DFT results

Calculations on MgZnBeS3 (space group Cm, monoclinic) with r2SCAN+rVV10 yield a volume of 17.0 Å³ per atom.

With r2SCAN+rVV10, we obtain for Bi2O3 (space group Cm, monoclinic) a volume of 18.3 Å³ per atom. Experimentally, Bi2O3 (P-421c) has a volume of 16.91 Å³/atom (diffraction).

Calculations on Cs2SrCdI6 (space group P21/c, monoclinic) with r2SCAN+rVV10 yield a net moment of 0.00 μB per atom.

With r²SCAN, we obtain for Mn2AlGe2 (space group Cm, monoclinic) a calculated band gap of 0.00 eV.

With r²SCAN, we obtain for K3BaY3Te7 (space group P3m1, trigonal) a density of 4.51 g/cm³, an energy above competing phases of 60 meV/atom and a cohesive energy of 4.02 eV/atom.

Calculations on C20H18O2N4 (space group C2/m, monoclinic) with HSE06+D3 yield a calculated least direct gap of 1.74 eV, a density of 1.31 g/cm³ and an energy above competing phases of 389 meV/atom.

With r²SCAN, we obtain for FeAlTeO6 (space group P-421m, tetragonal) a net moment of 0.00 μB per atom.

With PBEsol, we obtain for CoNi (space group P-3m1, trigonal) a largest atomic moment of 1.69 μB, a magnetisation of 1.26 T, a size of the spin polarisation at Fermi level of 72 % and a lead of parallel spins over the best other order of 11 meV per magnetic atom. Experimentally, Co0.5Ni0.5 (alloy, fcc, Fm-3m) has a saturation moment per atom of 1.173 μB (298 K). Experimentally, CoNi (alloy, Fm-3m) has an ordered moment of 1.8 μB (for Co, neutron diffuse scattering).

Calculations on a (001)-oriented NaSrBiO4 surface (space group P4122, tetragonal) with r²SCAN yield a surface energy of 0.61 J/m².

Calculations on SmRu2Al2B (space group P4/mmm, tetragonal) (temperature: melting, phases: both) with ab initio molecular dynamics (r2SCAN, at a learned potential's melting point) yield a volume of the crystal at the calculated melting point, by ab initio dynamics of 16.91 Å³ per atom.

Calculations on MgSiO3 (space group Pbcn, orthorhombic) with DD-RSH-CAM yield a calculated band gap of 9.12 eV. In the lab, MgSiO3 (enstatite, Pbca) shows a band gap of 8.8 eV (300 K, normal-incidence specular reflectance).

Calculations on TbInSiO5 (space group P-1) with r2SCAN+rVV10 yield an energy of formation of -3.04 eV per atom.

With PBEsol, we obtain for Sc16MgIrGa6Al8 (space group Fm-3m, cubic) a shear modulus of 40 GPa and a Young's modulus of 104 GPa.

With r²SCAN, we obtain for Ca2AgAuAs2 (space group Pmmn) a shear modulus of 32 GPa and a Young's modulus of 83 GPa.

Calculations on MnHf2MoN2 (space group Pmma, orthorhombic) with r²SCAN yield a volume of 12.7 Å³ per atom.

With r²SCAN, we obtain for CaMnBeP2 (space group P3m1, trigonal) a gain of a spin spiral over the lowest collinear order of 18.3 meV per magnetic atom, a twist of the spin spiral of 616 ° per nm, a period of the spin spiral of 6 Å and an angle from collinear of the spiral's nearest spins that turn of 60 °.